| Formula | Space group | Case | Functional | Remark | Result | measured |
|---|---|---|---|---|---|---|
| Al7 N16 Ti8 Zr1(10-3) slab | P-1 | - | r2SCAN meta-GGA | - | surface energy 1.52 J/m2 | - |
| Au2 Ba1 O4 | I41/a | - | r2SCAN+U | - | volume 15.4 Å3/atom | volume = 15.14 Å³/atom (diffraction) |
| C1 Ga24 Ge5 O48 | P1 | non-spin-polarized | r2SCANh | - | density ρ 5.62 g cm⁻³ | - |
| Cu8 O32 V7 W1 | P1 | - | r2SCAN+U+rVV10 | the magnetic order is undecided | maximum local moment m_max 0.68 μB; J_s 0.02 T; energy gain of the FM state over the most stable alternative spin configuration 0.0 meV per magnetic atom | - |